Simulation summary

With DFT-r2SCAN, we obtain for LiYSe2 (I41/amd) a density ρ of 4.51 g/cm³, an energy relative to competing phases of 15 meV atom⁻¹ and an E_coh of 4.63 eV/atom. With DFT-r2SCAN, we obtain for rhombohedral Mg2FeOsO6 (R3) a volume per atom of 10.4 Å³/atom. With DFT-r2SCAN, we obtain for orthorhombic MnSiB (Cmcm) (no spin) a density ρ of 5.63 g/cm³, an E_coh of 4.68 eV/atom and a total density of states (TDOS) at E_F of 1.12 per eV per atom. With DFT-r2SCAN, we obtain for tetragonal Ba5GaBi2 (I4/mcm) a volume per atom of 43.1 Å³/atom. With DFT-r2SCAN, we obtain for cubic LiCuO2 (Fd-3m) a formation energy of -1.26 eV/atom. Calculations on trigonal vanadium dichloride (VCl2) (P-31c) with r²SCAN+U+rVV10 yield a formation energy of -1.58 eV/atom. Experiment gives VCl2 (hexagonal, P-3m1) a formation enthalpy of -443 kJ/mol. Calculations on monoclinic GaMoO3 (C2/m) with r²SCAN+U yield a density ρ of 5.91 g/cm³ and an energy relative to competing phases of -8 meV atom⁻¹. Calculations on tetragonal CsCoTaTe4 (I-4) with DFT-r2SCAN yield a net magnetic moment μ of 0.00 μB per atom. Calculations on tetragonal KMn2SbO (I4mm) with DFT-r2SCAN yield a formation energy of -0.84 eV/atom. Calculations on monoclinic BaS2O3 (P2_1/m) with r²SCAN+rVV10 yield a volume per atom of 18.6 Å³/atom. With r²SCAN with independent particles and HSE06's gap, at long wavelengths, we obtain for Sr2WO4F2 (P-1) (gap: HSE06, wavelength: 589, thickness: 500) an independent-particle refractive index in the long-wavelength limit of 1.75 and a Δn(ω→0) in the IPA of 0.026. Calculations on CaZn2N2 (P-3m1) with DD-r²SCANH with spin-orbit coupling yield an E_g^dir − E_g (DD-r2SCANH) of 0.00 eV. Calculations on tetragonal GdScSb (P4/nmm) with the filling of voids (a learned potential's choice of filling) yield a number of F atoms inserted per formula unit of 1. Calculations on rhombohedral copper chromium disulfide (CuCrS2) (R3m) with r²SCAN+rVV10 yield a formation energy of -0.78 eV/atom. Calculations on orthorhombic potassium nickel trichloride (KNiCl3) (Pnma) with r²SCAN+U yield a density ρ of 3.04 g/cm³ and an energy relative to competing phases of 38 meV atom⁻¹. Calculations on orthorhombic K2PtP2 (Cmcm) (compare: mixture) with RPBE against the same mixture yield a RPBE energy relative to the mixture of competing phases of -6 meV atom⁻¹. Calculations on monoclinic barium tetraborate (BaB4O7) (C2) with AFQMC on cohesion (against r²SCAN) yield an AFQMC correction to E_coh of -0.06 eV/atom. With r²SCAN+rVV10, we obtain for hexagonal YRhTe (P6_3mc) a density ρ of 8.20 g/cm³, an E_coh of 5.36 eV/atom and a total density of states (TDOS) at E_F of 0.135 per eV per atom. Calculations on monoclinic MnCoSi2 (P2_1) with DFT-r2SCAN yield a theoretical energy band gap of 0.00 eV. Calculations on monoclinic ZnIn2SnN4 (Pm) with DFT-r2SCAN yield a volume per atom of 14.6 Å³/atom. Calculations on orthorhombic BiIrSe (Pmn2_1) with DFT-r2SCAN yield a density ρ of 11.98 g/cm³, an energy relative to competing phases of 29 meV atom⁻¹ and an E_coh of 4.27 eV/atom. When BiIrSe (pyrite type, P213) is measured, the density is 12.82 g/cm³ (298 K, ordered, X-ray density). With DFT-PBE, we obtain for hexagonal GaSBr (P6_3) a net magnetic moment μ of 0.00 μB per atom. With r²SCAN+U, with Eu²⁺ and U = 5 eV, we obtain for monoclinic EuAlSiN3 (P2_1) a position of the lowest unoccupied 4f level (r2SCAN+U) of 10.5 eV and an energy position of the topmost occupied 4f state from r²SCAN+U of 0.5 eV. With DFT-HSE06, we obtain for tetragonal CuAuO (I4/mmm) a net magnetic moment μ of 0.00 μB per atom. Calculations on rhombohedral boron trioxide (B2O3) (R-3c) with r²SCAN+rVV10 yield a compression modulus of 58 GPa. Experimentally, B2O3 (amorphous, glass) has a bulk modulus of 14.2 GPa (ultrasonic). Calculations on orthorhombic strontium carbonate (SrCO3) (Pmmn) with DFT-PBE yield a net magnetic moment μ of 0.00 μB per atom. Calculations on orthorhombic MnAlSi (F222) with DFT-PBE yield a theoretical smallest valence-to-conduction band separation at the same k-point of 0.77 eV. Calculations on orthorhombic strontium dichromate (SrCr2O7) (Cmme) (no spin) with DFT-r2SCAN yield a volume per atom of 16.2 Å³/atom. Experimentally, SrCr2O7 (P42/nmc) has a volume of 14.85 Å³/atom (diffraction). Calculations on T-lanthanum cuprate (I4/mmm) with r²SCAN linear response yield a magnon band width W_mag (linear-response method) of 520 meV, a Weiss constant θ from linear-response J_ij of -219 K, a spin-wave velocity v_sw from linear-response theory of 170.7 km/s and a mean-field T_N from linear-response exchange constants of 475 K. Calculations on monoclinic LiTlF2 (C2/c) with DFT-PBE yield a formation energy of -2.30 eV/atom. Calculations on hexagonal FrCaI3 (P6_3/mmc) with r²SCAN+rVV10 yield a density ρ of 4.72 g/cm³ and an energy relative to competing phases of 9 meV atom⁻¹. Calculations on orthorhombic GdRhBe (Pnma) with DFT-PBE yield a density ρ of 8.64 g/cm³, an energy relative to competing phases of 40 meV atom⁻¹, an E_coh of 4.93 eV/atom and a total density of states (TDOS) at E_F of 0.56 per eV per atom.